Simulation summary

PET-OMat-S (machine-learned potential) gives ZnCrO₂ [Cmmm, no. 65] (remark: doubtful: it relaxed to a cell whose proportions differ from the given one's by over 8%) an average volume per atom of 11 A^3/atom.
MACE-MPA-0 (machine-learned potential) predicts that MoMn₃Se₄ [P-43m, no. 215] has an average volume per atom of 23 A^3/atom.
HSE06+D3 gives C₂H₄N₂O₂ [P2₁/c, no. 14] (under an applied pressure of 1.5 GPa) an average volume per atom of 8 A^3/atom. Experiment gives C2H4N2O2 (P21/c) at ambient pressure a volume of 9.30 Å³/atom (diffraction).
PBEsol predicts that Ba₃Mn₂O₅ [Immm, no. 71] has an average volume per atom of 16 A^3/atom.
PET-MAD-S 1.6+D3(BJ) (machine-learned potential) gives HgAl₂Po₄ [I-4, no. 82] (+3% (001) biaxial strain) an average volume per atom of 35 A^3/atom.
HSE06 gives ScAuAl [P-62c, no. 190] (+0.8% (10-10) biaxial strain) an average volume per atom of 19 A^3/atom.
r²SCAN predicts that Nb₂NiPt [P2/m, no. 10] (-0.75% (001) biaxial strain) has an average volume per atom of 15 A^3/atom.
PET-OMAD-S (machine-learned potential) gives SrIr₃Ga₂ [P6/mmm, no. 191] an average volume per atom of 17 A^3/atom.
PBEsol predicts that Ti3V3MoCo [R-3] has an average volume per atom of 14 A^3/atom.
SevenNet-l3i5 (machine-learned potential) gives K₂PbCd₂Te₄ [C2/m, no. 12] (+1% strain applied along the [100] axis) an average volume per atom of 37 A^3/atom.
PET-OMat-S (machine-learned potential) predicts that Mg₃Y₃AgCuZn [P-6, no. 174] has an average volume per atom of 23 A^3/atom.
OFR2 gives Ta3B2 [P4/mbm] an average volume per atom of 12 A^3/atom.
PBEsol gives La₂Rh₂PdGe₃ [Amm2, no. 38] an average volume per atom of 20 A^3/atom.
LDA gives HgI [P63mc] (at 0.5 GPa) an average volume per atom of 32 A^3/atom. When HgI (I4/mmm) at ambient pressure is measured, the volume is 34.92 Å³/atom (150 K, diffraction).
PBEsol predicts that Ti2NbCo8Al [Fmmm] (+2% biaxial strain in the (001) plane) has an average volume per atom of 12 A^3/atom.
PBEsol predicts that CoNi₅Cu₄ [P4/mmm, no. 123] (-0.8% strain applied along the [100] axis) has an average volume per atom of 11 A^3/atom.
rVV10 gives Kr (krypton) [P6₃/mmc, no. 194] (-1% strain applied along the [1-100] axis) an average volume per atom of 42 A^3/atom.
PBEsol gives cubic aluminum antimonide an average volume per atom of 29 A^3/atom. In experiments on it, the volume is 28.86 Å³/atom (diffraction).
rVV10 predicts that C₁₄H₁₀N₄Te₄ [P-1, no. 2] (under an applied pressure of 1 GPa) has an average volume per atom of 12 A^3/atom.
LDA gives Ni₂Au [P-3m1, no. 164] an average volume per atom of 13 A^3/atom.
r²SCAN gives Sc₄PAsBi₂ [P2/m, no. 10] (P2/m-ordered, unlike-pair fraction 46%) an average volume per atom of 23 A^3/atom.
r²SCAN gives B2 PdIn (-3% (111) biaxial strain) an average volume per atom of 17 A^3/atom.
PBEsol gives In₃AsSb₂ [P-3m1, no. 164] (+1.6% strain applied along the [0001] axis) an average volume per atom of 26 A^3/atom.
PBEsol gives Cs2BaCdAs2 [P-4m2] an average volume per atom of 36 A^3/atom.
r²SCAN gives Sr₂Fe₃O₅ [Cmmm, no. 65] (ferromagnetically ordered) an average volume per atom of 14 A^3/atom.
LDA predicts that CrF6 [R-3] (-0.75% biaxial strain in the (11-20) plane) has an average volume per atom of 11 A^3/atom.
GAM gives Nb₂Co₂In [P4/mbm, no. 127] (-1.5% strain applied along the [100] axis) an average volume per atom of 15 A^3/atom.
PBEsol gives CaLaAuSSe₂ [Cmcm, no. 63] an average volume per atom of 24 A^3/atom.
optB88-vdW predicts that CsCaSbCl₆ [P312, no. 149] (+0.5% (0001) biaxial strain) has an average volume per atom of 35 A^3/atom.
HISS gives HfPtMn [I4mm] an average volume per atom of 18 A^3/atom.
PBEsol gives Pt (platinum) [R-3m, no. 166] (-1% (0001) biaxial strain) an average volume per atom of 15 A^3/atom. In the lab, unstrained Pt (Fm-3m) shows a volume of 15.09 Å³/atom (diffraction).
PBEsol gives NaCl-type yttrium arsenide (remark: doubtful) an average volume per atom of 24 A^3/atom. Experiment gives it a volume of 24.21 Å³/atom (diffraction).